At the r²SCAN+D4 level, a 2D slab of Mg$_2$Ga$_2$S$_5$ shows an electron affinity of 3.77 eV.

According to HLE17, CaSn$_2$S$_3$ (P-3m1, no. 164) has a hole conductivity effective mass (directional harmonic mean) of 0.288 m_e.

At the OFR2 level, A15 Nb$_3$Te shows a density of states within about 0.4 eV of the Fermi energy of 0.523 states/eV per atom.

At the r2SCAN level, YGaGe (P2/m, no. 10) (1 + 1 superlattice) shows a Ge–neighbour distance averaged over the 3 closest atoms of 2.510 Å and a Ga–neighbour distance averaged over the 3 closest atoms of 2.490 Å.

At the LDA level, a sheet of GaAlSeS (two layers, parallel, Se over Se) shows an interlayer binding energy of the bilayer of 0.145 J m-2.

At the r2SCAN level, SrSnN$_2$ (I-42d, no. 122) shows a m$_e$* of 0.25 m_e.

At the PET-MAD-S 1.6 (machine-learned potential) level, BaCaHg$_2$Ge$_2$ (P-6m2, no. 187) (2 + 2 superlattice) shows a heat of formation of -0.57 eV per atom.

At the PBEsol level, Ir$_2$SiGeP$_2$ (Pm, no. 6) (1 + 1 superlattice) shows a bulk modulus K of 197 GPa.

At the HSE06+D3 level, a 2D slab of boron monoselenide (two layers, turned 180°, Se over a hollow) shows a cell parameter a of 3.219 Å, an average nearest-neighbor distance of 1.894 Å, a thickness d from the bottommost to the topmost atom of 10.94 Å and a center-to-center interlayer distance of 7.379 Å.

At the LAK level, Zr$_2$PdAuGa$_2$ (P-6m2, no. 187) (1 + 1 superlattice) shows a V/N of 18.6 Å^3/atom.

At the EAM (force field) level, CoCuPtAl$_2$ (Pmn2$_1$, no. 31) (2 + 2 superlattice) (remark: doubtful: it relaxed to a cell whose proportions differ from the given one's by over 8%) shows a Voigt–Reuss–Hill shear modulus of 42.00 GPa, an aggregate Young's modulus Y (VRH) of 112.4 GPa, a Hill-averaged Poisson ratio of 0.338, a polycrystalline longitudinal elastic wave velocity v$_l$ of 4.382 km/s, a v$_t$ (polycrystal) of 2.171 km/s and an elastic Debye temperature θ$_D$ of 302.1 K.

According to PBEsol+DMFT, CrIrCo (P2$_1$/m, no. 11) has a largest lasting magnetic moment of any d shell in the paramagnetic regime of 0.227 μ_B, a largest instantaneous d-shell magnetic moment of 2.042 μ_B and a quasiparticle mass enhancement of 1.371.

According to r2SCAN, YSiGe (P6/mmm, no. 191) (3 + 3 superlattice) has a heat of formation of -0.51 eV per atom.

At the HSE06+D3(BJ) level, VSeS (P3m1, no. 156) (3 + 3 superlattice) shows a total magnetic moment per atom of 0.37 μB per atom.

At the HSE06 level, Mg$_2$SnGeO$_6$ (Amm2, no. 38) (2 + 2 superlattice) (remark: doubtful: the result may have an error that comes from the set-up or the analysis) shows an energy at which optical absorption first reaches 10 per micrometre of 5.381 eV.

According to vdW-DF-C09, RhSiS (P2$_1$/c, no. 14) has a density of states within about 0.4 eV of the Fermi energy of 0.211 states/eV per atom.

At the mTASK level, RuPSe (P2$_1$/c, no. 14) shows a m$_e$* of 1.10 m_e.

At the HSE06 level, CoPdSi$_2$ (P2$_1$/m, no. 11) (1 + 1 superlattice) shows a calculated band-gap energy of 0.00 eV.

At the TASK level, Ta3Pt (Pm-3n) shows a density of states within about 0.4 eV of the Fermi energy of 0.873 states/eV per atom.

According to r2SCAN, Ni$_2$AlB$_2$ (Cmmm, no. 65) has a V/N of 9.1 Å^3/atom.

According to r2SCAN, Pb3SnSeSTe2 (Pm) (m/n superlattice, m = 2, n = 2) has a crystal density of 7.374 g/cm³, an average nearest-neighbor distance of 2.965 Å, a cell parameter a of 7.734 Å, a b of 4.427 Å, a c-axis lattice parameter of 14.76 Å and an interaxial angle β in the conventional cell of 99.61 deg.

According to GW (G0W0 from r²SCAN), CuBSeS (I2$_1$2$_1$2$_1$, no. 24) (1 + 1 superlattice) has a 50th-percentile optical transition energy of 5.938 eV.

According to PET-MAD-S 1.6 (machine-learned potential), Re$_2$S$_2$TeSe (P-4m2, no. 115) (2 + 2 superlattice) has a bulk modulus K of 87 GPa.

According to EV93, AlAs (P42/mnm) has an energy at which optical absorption first reaches 10 per micrometre of 3.000 eV, an optical reflectance for 589 nm light of 28.19 %, a n(589 nm) of 3.264, an absorption index k at 589 nm of 0.006, a n(193 nm) of 1.336 and an absorption index k at 193 nm of 2.779. In experiments on AlAs (F-43m), the refractive index is 3.1 (at 676.6 nm).

According to PBEsol, Cs$_3$CuAgI (P4/mmm, no. 123) (1 + 1 superlattice) has a V/N of 41.5 Å^3/atom.

At the PBEsol level, RbEuO$_2$ (R-3m, no. 166) shows a V/N of 17.6 Å^3/atom. Experiment gives it a volume of 17.98 Å³/atom (diffraction).

At the RS-DDH level, barium zincate (R-3m, no. 166) shows an energy at which optical absorption first reaches 10 per micrometre of 5.836 eV, an optical reflectance for 589 nm light of 6.871 %, a n(589 nm) of 1.710, an absorption index k at 589 nm of 0.000, a n(193 nm) of 2.097 and an absorption index k at 193 nm of 0.509.

At the PET-OMat-S (machine-learned potential) level, Ba4Pt2CuAu (R3m) (1 + 1 superlattice) shows a heat of formation of -0.53 eV per atom.

According to PBEsol, CdSbP (R3m, no. 160) has a density of states within about 0.4 eV of the Fermi energy of 0.359 states/eV per atom.

At the PBEsol level, A15 V$_3$Pd shows a heat of formation of -0.16 eV per atom.

At the MS2 level, SnPbSb2O4ICl (Amm2) (1 + 1 superlattice) shows a hole conductivity effective mass (directional harmonic mean) of 1.062 m_e.

At the PET-OMAD-S (machine-learned potential) level, ZrRu$_2$Si$_2$ (I4/mmm, no. 139) shows an elastic stiffness coefficient c$_{44}$ of 73.19 GPa, a Hill-averaged Poisson ratio of 0.322, a polycrystalline longitudinal elastic wave velocity v$_l$ of 6.186 km/s, a v$_t$ (polycrystal) of 3.173 km/s and an elastic Debye temperature θ$_D$ of 426.6 K.